DFT results

## Li4NH, (001) thin film, about 10 Å thick, with Ag for the outermost Li
BLYP results
ionization potential: 4.43 eV

## (110) CsCl-type PdAl surface, 10.8 Å film
SevenNet-0 (machine-learned potential) results
surface energy: 0.98 J/m²

## tetragonal CuMnSb in I-4m2, no. 119, neutral v_Mn defect, 24-atom cell, from the pure elements
DFT (PBEsol) results
defect formation energy: -0.79 eV

## WTi3C4 in R-3m, Hf substituting for Ti (site 2 of 2), 1 in 12
r²SCAN+SOC results
density of states within about 0.4 eV of the Fermi level: 0.257 states/eV per atom

## PbGe2C in P-6m2, (11-20) surface, 5.9 Å film
DFT (PBE) results
theoretical band gap: 0.00 eV

## tetragonal Hf3ZrO8 in I-42m, no. 121, neutral v_O defect (4-fold site), 24-atom cell
DFT (PBEsol) results
largest shift of a host atom: 0.109 Å

## Ag2Se in Cmcm, (010) surface, 3.9 Å film
DFT (PBEsol) results
electron affinity: 3.81 eV

## LaY2Se3 in Immm
PET-OMAD-S (machine-learned potential) results
energy of formation: -1.85 eV per atom

## (010) monoclinic NaAgH2F4 surface in C2/m, no. 12, 5.3 Å film
DFT (PBEsol) results
ionization potential: 5.77 eV

## lacunar spinel V4GaS8 in F-43m, no. 216
SevenNet-l3i5 (machine-learned potential) results
volume: 17.7 Å³ per atom
measured: volume = 17.34 Å³/atom (diffraction)

## monoclinic SnHfGeSiO8 in Pm, no. 6
MACE-MPA-0+D3(BJ) (machine-learned potential) results
energy of formation: -2.52 eV per atom

## orthorhombic HfSiSe in Pmmn, no. 59, neutral v_Se defect, under -1% of biaxial strain in the (100) plane, 24-atom cell, from the pure elements
PET-OMat-S (machine-learned potential) results
defect formation energy: 3.00 eV

## (110) zinc-blende CdTe surface in F-43m, no. 216, 4.5 Å film
DFT-LDA results
mean distance to the nearest neighbour: 2.714 Å
distance between the film's outermost nuclei: 2.798 Å
shortest distance between two atoms: 2.714 Å

## α-V2O5 in Pmmn
SevenNet-0+D3(BJ) (machine-learned potential) results
volume: 13.2 Å³ per atom
measured: volume = 12.65 Å³/atom (diffraction)

## (11-20) wurtzite AlSb surface, 6.6 Å film
CHGNet 0.3.0 (machine-learned potential) results
surface energy: 0.30 J/m²

## (100) orthorhombic Ru2Ir surface in Immm, no. 71, 8.1 Å film
RPBE results
density of states within about 0.2 eV of the Fermi level: 1.415 states/eV per atom

## monoclinic MgZnCd4O6 in Cm, no. 8
PBE+D3 results
remark: doubtful: the cell isn't fully relaxed
mean electron mass: 0.08 electron masses

## tetragonal HfZr2WO8 in P-4m2, no. 115
DFT (PBE) results
volume: 11.0 Å³ per atom

## tetragonal Sn2TeSe in P4/mmm, no. 123
DFT (PBEsol) results
bulk modulus: 53 GPa

## SnPtS2Se2 in Pm, sheet, 3 layers
DFT (PBEsol) results
remark: doubtful
ionization potential: 5.87 eV

## (11-20) wurtzite MgTe surface, 4.6 Å film
DFT (PBE) results
surface energy: 0.26 J/m²

## tetragonal Zn2TiO4 in P4_322, no. 95, neutral H_i defect, 28-atom cell
r2SCAN meta-GGA results
largest shift of a host atom: 0.318 Å

## (010) orthorhombic MgCoF4 surface in Cmmm, no. 65, 13.2 Å film
CHGNet 0.3.0 (machine-learned potential) results
surface energy: 0.43 J/m²

## (11-20) trigonal ZrSiC2 surface in P3m1, no. 156, 6.6 Å film
PBE0@PBE results
electron affinity: 3.04 eV